## tetragonal ZnGaAlO4 in I-4, tetragonal
HSE06@PBE results
calculated energy gap: 4.50 eV

## triclinic C10H10AuN2S8 in P-1, triclinic
TASK results
calculated energy gap: 0.31 eV

## orthorhombic Fr9Bi2Sb in Immm, orthorhombic, -2.25% (010) biaxial strain
mBEEF results
calculated energy gap: 0.26 eV

## monoclinic CoNi2Cu5 in C2/m, monoclinic
MGGAC results
calculated energy gap: 0.00 eV

## tetragonal LiHg2GaTe4 in I-42m, tetragonal
DFT (r2SCAN) results
calculated energy gap: 0.82 eV

## C6H18N8O6S2 in P-1, -1.2% biaxial strain in the (001) plane
HSE06+D3 results
calculated energy gap: 4.31 eV

## La2Ni2Au in Cmmm
DFT (PBEsol) results
calculated energy gap: 0.00 eV

## rhombohedral Sb2S2Se in R3m, rhombohedral
r2SCAN+D3(BJ) results
calculated energy gap: 0.48 eV
experimental value: Sb2S2Se (alloy, Pnma): band gap = 1.42 eV (film, optical transmission)

## monoclinic Ba2FeCu3Ga10 in Cm, monoclinic, at p = 7.5 GPa
r2SCAN+rVV10+SOC results
calculated energy gap: 0.00 eV

## tetragonal molybdenum monoboride, uniaxial [001] strain of -4.5%
mBEEF results
calculated energy gap: 0.00 eV
experimental value: unstrained MoB (α, I41/amd): band gap = 0 eV (metallic, no gap)

## alpha-tetrathiafulvalene (C6H4S4), +1.5% (001) biaxial strain
HSE06+D3(BJ) results
calculated energy gap: 2.28 eV

## Ga4AlBN6 in P3m1
r2SCAN0 results
calculated energy gap: 4.76 eV